First-principles data

| crystal | symmetry | functional | average volume per atom [Å³ per atom] | measured |
|---|---|---|---|---|
| MgSrF4 | P4/mmm | LDA | 13 | MgSrF4 (P21): volume 13.31 Å³/atom (298 K, diffraction) |
| TaNbO5 | Pm | PET-OMat-S+D3(BJ) (machine-learned potential) | 14 | - |
| alpha-ErLiO2 | - | PBE | 13 | volume 12.53 Å³/atom (diffraction) |
| Ta2TeSe2S | P3m1 | rev-vdW-DF2 | 23 | - |
| TaMo | Pm-3m | PET-OMAD-S (machine-learned potential) | 16 | - |
| Hf3TiS8 | P2/m | PET-OMat-S+D3(BJ) (machine-learned potential) | 21 | - |
| NbTaLiNaO6 | R3 | r2SCAN+D3(BJ) | 11 | - |
| VWC | P3m1 | vdW-DF-cx | 12 | - |
| HfTa4C5 | C2/m | PBEsol | 11 | - |
| marcasite RuP2 | - | PBEsol | 14 | volume 14.42 Å³/atom (diffraction) |
| Co2Fe2VMnSi2 | P-4m2 | PBE | 11 | - |
| YSc2N3 | P-3m1 | PET-OMat-S (machine-learned potential) | 13 | - |
| NiPdGe2 | Pmn21 | MACE-MPA-0 (machine-learned potential) | 15 | - |
| BiSbS3 | Pnma | PBE+D3(BJ) | 24 | - |
| PtPd3Si3Ge | Cc | r2SCAN | 15 | - |
| Ta4AsP3 | C2 | PBE | 16 | - |
| KYS2 | R-3m | PET-OMAD-S (machine-learned potential) | 25 | volume 25.54 Å³/atom (293 K, diffraction) |
| CrOsSb3As | Pm | PBEsol | 20 | - |
| FeBiI | Pmn21 | PBEsol | 24 | - |
| ordered AlP0.75Sb0.25 | Pmm2 | PET-OMAD-S (machine-learned potential) | 22 | - |
| SnOS | P213 | MACE-MPA-0 (machine-learned potential) | 16 | - |
| BeTe | F-43m | PET-MAD-S 1.6+D3(BJ) (machine-learned potential) | 22 | - |
| GaIn2Sc3N6 | C2/m | PBEsol | 11 | - |
| L12 Ga3Lu | - | PBEsol | 18 | volume 18.11 Å³/atom (diffraction) |
| full-Heusler AlCo2Cr | - | PET-OMat-S (machine-learned potential) | 12 | - |
| WTi | Cmmm | r2SCAN | 16 | - |
| K2NaCl3 | P-3m1 | PBE | 29 | - |
| AlGaAsP | Pmc21 | GFN1-xTB (tight binding) | 22 | - |
| NbCrO4 | I-4m2 | PBEsol | 12 | - |
| Al2NiPt | I4/mmm | SevenNet-0 (machine-learned potential) | 13 | - |
| ZrHf3Ba4S12 | P-1 | PBEsol | 24 | - |
| WMoO6 | Cmm2 | PET-OMAD-S (machine-learned potential) | 14 | - |